* Ag2CuAl (P3m1), -1.6% uniaxial strain along [11-20]: DFT (PBEsol) density of electronic states g(E) within roughly 0.2 eV on either side of the Fermi level 0.206 states/eV per atom, strain energy Es 1.878 meV atom⁻¹, stress along the uniaxial loading direction (positive for tension) -2.379 GPa
* hexagonal Ru9Rh (P-6m2): GFN1-xTB (tight binding) cell volume per atom 14.1 Å³/atom
* cubic VGa3 (Pm-3n): SevenNet-l3i5 (machine-learned potential) (remark: not the ground state; without LO-TO splitting) ω_max(Γ) 262 cm^-1
* hexagonal Cu2PN2Br (P-6m2): DFT (PBEsol) density of electronic states g(E) within roughly 0.2 eV on either side of the Fermi level 0.261 states/eV per atom
* Cu2MgSi2O6 (R-3): PBE+D4 (remark: doubtful) mh* (harmonic average over directions) 4.059 m0
* tetragonal FePtNi6 (P4/mmm), uniaxial [001] strain of -0.75%: EAM (force field) strain energy Es 0.165 meV atom⁻¹, stress along the uniaxial loading direction (positive for tension) -0.615 GPa
* Sn2CGe (R3m), +2% uniaxial strain along [1-100], other dimensions held: DFT (PBEsol) theoretical band gap Eg 0.00 eV
* AlB2-type hafnium diboride (P6/mmm), uniaxial [0001] strain of -0.8%: optB88-vdW density of electronic states g(E) within roughly 0.2 eV on either side of the Fermi level 0.102 states/eV per atom, strain energy Es 0.791 meV atom⁻¹, stress along the uniaxial loading direction (positive for tension) -3.208 GPa
* orthorhombic AsTaF8 (Cmmm), 1 GPa: HSE06@PBE theoretical band gap Eg 4.27 eV
* delafossite copper scandium oxide (R-3m): DFT (PBEsol) theoretical band gap Eg 2.19 eV [measured: optical gap 3.88 eV (3-layer polytype, powder, UV-vis absorption spectra)]
* orthorhombic MnFePdNi5 (Amm2), uniaxial [010] strain of -2.4%: DFT (PBE) cell volume per atom 11.8 Å³/atom
* tetragonal Ga4NPAs2 (I-4), (001)-plane biaxial strain: +2%, cell clamped out of plane: DFT (PBEsol) mean distance to the closest neighbouring atom 2.180 Å, distance from phosphorus to the closest atom in its first coordination shell 2.372 Å, longest P–neighbour distance in the first coordination sphere 2.372 Å
* monoclinic In5GaSb6 (C2/m): DFT (LDA) (remark: doubtful) density of electronic states g(E) within roughly 0.4 eV on either side of the Fermi level 0.549 states/eV per atom
* rhombohedral K3SI (R3): DFT (PBE) CBM effective mass 0.38 m0
* monoclinic VNb2TaO8 (P2/m), uniaxial [100] strain of -2%: MACE-MPA-0 (machine-learned potential) strain energy Es 1.460 meV atom⁻¹, stress along the uniaxial loading direction (positive for tension) -1.870 GPa
* YI3 (C2/m): PBE+D3(BJ) cell volume per atom 41.7 Å³/atom [measured: YI3 (R-3): volume 42.23 Å³/atom (293 K, diffraction)]
* In3GaSe3S, sheet, -0.75% biaxial strain in its plane: DFT (PBEsol) CBM effective mass 0.21 m0
* monoclinic HfZrTiSiO8 (P2): DFT (LDA) (remark: doubtful) mh* (harmonic average over directions) 2.801 m0
* VCuCl2F (P2/m): DFT (PBEsol) (remark: not the ground state) net spin moment 0.60 μ_B/atom
* trigonal WMo2 (P-3m1): PET-OMAD-S (machine-learned potential) cell volume per atom 15.5 Å³/atom
* tetragonal Bi2OSeCl2 (P-4m2): DFT (PBE) theoretical band gap Eg 0.85 eV
* B2 YZn (Pm-3m): DFT (PBE) density of electronic states g(E) within roughly 0.2 eV on either side of the Fermi level 1.153 states/eV per atom, Voigt–Reuss–Hill shear modulus 30.85 GPa, isotropic Young's modulus in the Voigt–Reuss–Hill (VRH) scheme 78.42 GPa, second-order elastic constant C11 79.83 GPa, second-order elastic constant C12 45.67 GPa, second-order elastic constant C44 45.81 GPa [measured: C11 94 GPa, C12 46.5 GPa (single crystal, single-crystal measurement), C44 47.3 GPa (single crystal, single-crystal measurement)]
* orthorhombic CuInSTe (I212121), under +3.6% shear between [100] and [010]: AM05 strain energy Es 3.364 meV atom⁻¹, τ 1.176 GPa
* wurtzite gallium nitride, -2% equibiaxial strain in (0001): GFN1-xTB (tight binding) (remark: without LO-TO splitting) ω_max(Γ) 469 cm^-1 [measured: unstrained GaN (P63mc): highest zone-centre phonon 692 cm⁻¹ (300 K, inelastic x-ray scattering)]
* monoclinic Ta2Nb3P5 (C2/m): DFT (r2SCAN) density of electronic states g(E) within roughly 0.2 eV on either side of the Fermi level 0.631 states/eV per atom
* orthorhombic TiNiGe (Pnma), 3 GPa: DFT (LDA) cell volume per atom 13.0 Å³/atom
* orthorhombic Cd3Sn5O8 (Imm2): DFT (LDA) (remark: doubtful: it includes the strain energy of another functional's geometry) formation energy from the elements -1.27 eV per atom
* monoclinic CdMnTe2 (Cm): PBE+U CBM effective mass 0.12 m0
* monoclinic NaAgN2O4 (Cm): SevenNet-l3i5+D3(BJ) (machine-learned potential) (remark: doubtful: it relaxed to a cell whose proportions differ from the given one's by over 8%) formation energy from the elements -0.57 eV per atom
* Sb4S3SeTe2, sheet, +2.4% uniaxial strain in its plane, at right angles to a shortest lattice vector: DFT (PBEsol) in-plane transverse strain -0.514 %
* cubic yttrium fluoride (Fm-3m): SevenNet-l3i5 (machine-learned potential) formation energy from the elements -3.82 eV per atom [measured: YF3 (orthorhombic, Pnma): formation enthalpy -410.7 kcal/mol (298 K)]
* orthorhombic VTa2NbO8 (Cmmm), -3% equibiaxial strain in (010): DFT (PBEsol) cell volume per atom 10.8 Å³/atom